Computed values

Al2MgO4 spinel, -0.75% uniaxial strain parallel to [111] by r²SCAN (remark: doubtful: the k-mesh, or the interpolation on it, may be too coarse) → onset of strong absorption (10 per μm) 6.636 eV
TiGa2 [Cmmm], on the lattice of TiAl2 by GGA-PBEsol → density of states within about 0.2 eV of the Fermi level 0.405 states/eV per atom
ClF3Si [Cmc21], under an applied pressure of 3 GPa by HSE06+D3 → calculated band gap 8.16 eV
Co2Cu5 [R-3m] by EAM (force field) → volume 11.6 Å³/atom
Mg3SeTe5Zn3 [P3m1] by r²SCAN → volume 30.0 Å³/atom
O12Se4TeTi [P-1] by r²SCAN → calculated band gap 2.10 eV
vacancy-ordered double perovskite Br6Rb2Se, under an applied pressure of 2 GPa by HSE → volume 30.5 Å³/atom
AlSe2 [P1] by HSE06+D3(BJ) (remark: doubtful: it includes the strain energy of another functional's geometry) → energy of formation -0.71 eV/atom
PdTa2O6 [P42/mnm], on the lattice of NiTa2O6 by LDA (remark: doubtful: a missing or small moment may come from starting with too little spin, or none) → density of states within about 0.4 eV of the Fermi level 0.450 states/eV per atom
I2Sr2Te [P-3m1] by rev-vdW-DF2 → volume 41.8 Å³/atom
AgAu8 [I4/mmm] by PET-OMAD-S (machine-learned potential) → elastic constant C44 27.75 GPa, Poisson's ratio (Hill average) 0.431, longitudinal speed of sound in a polycrystal 3.151 km/s, transverse speed of sound in a polycrystal 1.097 km/s, elastic Debye temperature 144.7 K
InS2Se2Ta2 [Cc], Cc-ordered, unlike-pair fraction 71% by N12 (remark: doubtful: it includes the strain energy of another functional's geometry) → energy relative to the Imm2 order 1.019 meV/atom
CoNi7B4 [Amm2], +2% uniaxial strain along [001], other dimensions held by GGA-PBEsol → net moment 0.05 μB/atom
C2HfSi [P-4m2] by PET-MAD-S 1.6 (machine-learned potential) (remark: without LO-TO splitting) → top optical phonon 746 cm-1
ThCuPO [P4/nmm] by WC → density of states within about 0.2 eV of the Fermi level 0.058 states/eV per atom
MgSSeTe2Zn3 [Cm] by HSE → mean distance from the Zn site to its 4 nearest neighbours 2.562 Å
HfOBr2 [R3m], at 0.5 GPa by vdW-DF3-opt2 → calculated smallest direct gap 2.350 eV
BaMoSe4 [I41/a] by GGA-PBEsol (remark: doubtful) → mean electronic relative permittivity 9.648, long-wavelength refractive index (mean over directions) 3.106
Co3FePd3 [Imm2] by LDA → density of states within about 0.2 eV of the Fermi level 0.865 states/eV per atom, spin polarisation near the Fermi level -67.14 %, largest spin moment on one atom 2.830 μB
BiSbSe3 [C2/m] by GW (G₀W₀@HSE06) → calculated band gap 1.11 eV
Cs2RbFeF6 [I4/m], no spin by GGA-PBEsol → volume 18.2 Å³/atom
Co2TaSi2 [I4/mmm] by PET-OMat-S (machine-learned potential) → lowest optical phonon at the zone centre (negative if imaginary) 117.5 cm⁻¹
AlSF [Amm2] by SevenNet-l3i5+D3(BJ) (machine-learned potential) → energy of formation -1.78 eV/atom
BaClF [P4/nmm] by GGA-PBEsol → volume 22.5 Å³/atom; vs observed: volume = 23.25 Å³/atom (diffraction)
As3P5Zn4 [P1], lattice parameters set to Cd4As3P5 values by revM06 → calculated smallest direct gap 3.322 eV
CdCu3S3Se [Pmm2] by GGA-PBEsol → energy of formation -0.26 eV/atom
hexachlorobenzene (C6Cl6), biaxial ε∥ = +1%, (100) plane by DD-PBE0 → calculated band gap 6.14 eV
tetragonal perovskite O3SnSr by AM05 (remark: doubtful) → hole mass (harmonic mean over directions) 1.786 m_e
Li2MgSnTe4 [I-4] by rSCAN (remark: doubtful) → mean electron mass 0.61 m_e
C14H12Cl6Si2 [P-1], ε_biax = +1.5% in the (001) plane, all other strains zero by HSE06+D3 (remark: doubtful) → mean electron mass 2.58 m_e
SrPbO3 [I4/mcm] by r²SCAN → energy of formation -1.90 eV/atom; vs observed: SrPbO3 (Pnma): formation enthalpy = -949.4 kJ/mol (powder, 298.15 K, isoperibol solution calorimetry in 6M HCl)
Nb6Ti2Zr [C2/m] by r²SCAN (remark: without LO-TO splitting) → top optical phonon 204 cm-1